Mo$_2$TiWTe$_8$ (Pmm2) by rev-vdW-DF2 -> average volume per atom 25.5 Å³/atom
NaCl-type indium monotelluride by LAK -> average volume per atom 32.6 Å³/atom [experiment: volume 29.22 Å³/atom (diffraction)]
CuTa (P-6m2) by DFT-PBE -> average volume per atom 15.7 Å³/atom
fluorite-type lutetium dihydride by DFT (LDA) -> average volume per atom 9.9 Å³/atom [experiment: volume 10.62 Å³/atom (diffraction)]